Computed values

L12 FePd3 by GGA-PBEsol -> total magnetic moment per atom 1.08 μB per atom; vs experimental value: saturation moment per atom 1.147 μB (experimental moment per unit cell)
SiCO4 in Cmmm by optB88-vdW -> calculated minimum direct energy gap 2.525 eV
Cs2CaV4O12 in P4/mmm by PBE+U -> atomic volume 18.3 Å3/atom
PdCuSn8 in C222, cell parameters taken from PdAuSn8 by GGA-PBEsol -> D(E) averaged from about 0.2 eV below to about 0.2 eV above E_F 0.405 states/eV per atom
WReS2Se2 in P-6m2, external pressure of 6 GPa by PBE+D3(BJ) (remark: doubtful) -> DOS at E_F 0.457 states/eV per atom
Ga6AlSb7 in R3m by PET-OMat-S (machine-learned potential) (remark: without LO-TO splitting) -> highest-frequency Γ mode without LO–TO splitting 313 cm-1
SiO2 in P6422, +0.5% uniaxial strain along [11-20] by Tersoff (force field) -> energy difference ΔE with respect to the unstrained lattice 0.096 meV atom⁻¹, stress along the uniaxial loading direction (positive for tension) 0.429 GPa
RuCoNiGe6 in P3m1 by MACE-MPA-0 (machine-learned potential) (remark: without LO-TO splitting) -> highest-frequency Γ mode without LO–TO splitting 222 cm-1
CoNi3B2 in Fmm2 by PET-OMat-S (machine-learned potential) -> bulk modulus B_0 257 GPa
HfLiTeSe in R3m, external pressure of 8 GPa by LAK -> D(E) averaged from about 0.2 eV below to about 0.2 eV above E_F 0.352 states/eV per atom, avg. Fermi velocity v_F 5.922 10⁵ m/s
PbSnH4 in P4/nmm by rev-vdW-DF2 (remark: doubtful: it includes the strain energy of another functional's geometry) -> E_f 0.40 eV/atom
ordered Sn0.375Ge0.625 in P-43m by DFT-LDA -> DOS at E_F 0.034 states/eV per atom